Calculated properties

Task: estimate the hybrid DFT (HSE06) result for Li2NiSc2O5 (space group R3m, No. 160).
Answer: calculated direct gap Eg^dir 4.59 eV

Task: estimate the DFT (r2SCAN) result for RhO (space group R-3m, No. 166) (remark: the magnetic order is undecided).
Answer: net spin moment 0.13 Bohr magnetons per atom

Task: estimate the DFT (r2SCAN) result for Au2GeMoO6 (space group P-4, No. 81).
Answer: net spin moment 0.00 Bohr magnetons per atom

Q: What does DFT (r2SCAN) give for Sc4AlN5 (space group Cmc21, No. 36)?
A: The calculated band-gap energy is 0.21 eV.

Task: estimate the DFT (r2SCAN) result for V2NiH6 (space group Cm, No. 8).
Answer: mass density 4.77 g cm⁻³, formation energy with respect to competing phases 38 meV/atom, cohesive energy Ec 3.27 eV atom⁻¹ and DOS at EF 0.17 per eV per atom

Task: estimate the DFT (r2SCAN) result for SiO2 (space group C2/m).
Answer: volume per atom 10.2 Å^3/atom
In the lab, SiO2 (P3221) shows a volume of 12.58 Å³/atom (298 K, diffraction).

Q: What does hybrid DFT (HSE06) give for BiOsO4 (space group C2/c, No. 15)?
A: The average altermagnetic spin splitting (HSE06) is 0.105 eV.

Q: What does DFT (r2SCAN) give for Ba3Bi4 (space group I4/mmm, No. 139) (nonmagnetic calculation)?
A: The ΔEf is -0.87 eV atom⁻¹.

Q: What does DFT (r2SCAN) give for a (0001)-oriented surface of MnAl9Si2 (space group P-3m1, No. 164)?
A: The surface energy is 0.80 J/m2.

Q: What does DFT (PBEsol) give for WOsIr (space group I41/amd, No. 141)?
A: The B0 is 378 GPa.

Task: estimate the r2SCAN+rVV10 result for TcCCl7 (space group P-1).
Answer: mass density 2.78 g cm⁻³, formation energy with respect to competing phases 8 meV/atom and cohesive energy Ec 3.32 eV atom⁻¹

Q: What does DFT (r2SCAN) give for Cs4SnGe8 (space group I4mm, No. 107)?
A: The ΔEf is -0.19 eV atom⁻¹.

Q: What does DFT (r2SCAN) give for Si3As2 (space group P63/mmc)?
A: The volume per atom is 37.1 Å^3/atom.

Q: What does r2SCAN+rVV10 give for SnS3 (space group P1, No. 1)?
A: The calculated band-gap energy is 0.67 eV.

Task: estimate the DFT (r2SCAN) result for NiMnTi2N4 (space group Cmmm).
Answer: maximum on-site magnetic moment 3.14 μB, magnetization 0.00 T, unsigned degree of spin polarisation at EF 0.00 % and magnetic energy difference ΔE = E_other − EFM (lowest-energy other order) -115 meV per magnetic atom

Q: What does DFT (r2SCAN) give for Ti3MnC (space group P4/nmm)?
A: The maximum on-site magnetic moment is 2.64 μB, the magnetization is 0.00 T, the unsigned degree of spin polarisation at EF is 0.00 % and the magnetic energy difference ΔE = E_other − EFM (lowest-energy other order) is -267.4 meV per magnetic atom.

Task: estimate the DFT (PBEsol) result for Ac8Ru4O19 (space group P-4).
Answer: ΔEf -2.52 eV atom⁻¹

Task: estimate the r2SCANh result for LaSc(BH4)6 (space group Fm-3, No. 202).
Answer: calculated band-gap energy 5.30 eV

Task: estimate the DFT (r2SCAN) result for TiFeZn (space group P3m1, No. 156).
Answer: maximum on-site magnetic moment 2.67 μB, magnetization 0.31 T and unsigned degree of spin polarisation at EF 22 %

Task: estimate the DFT (r2SCAN) result for Fe3Al2 (space group I41/amd, No. 141) (remark: the magnetic order is undecided).
Answer: maximum on-site magnetic moment 2.70 μB and magnetic energy difference ΔE = E_other − EFM (lowest-energy other order) -1 meV per magnetic atom

Task: estimate the r2SCAN+rVV10 result for AgGaTeS (space group Cc, No. 9).
Answer: B0 58 GPa

Task: estimate the r2SCAN+rVV10 result for KPbP (space group P63mc).
Answer: mass density 5.02 g cm⁻³, formation energy with respect to competing phases 8 meV/atom and cohesive energy Ec 2.92 eV atom⁻¹

Q: What does DFT (r2SCAN) give for CaMnO3 (space group Pnma)?
A: The net spin moment is 0.00 Bohr magnetons per atom.

Q: What does r2SCAN+rVV10 give for LiLaCdTeO6 (space group R3, No. 146)?
A: The volume per atom is 11.9 Å^3/atom.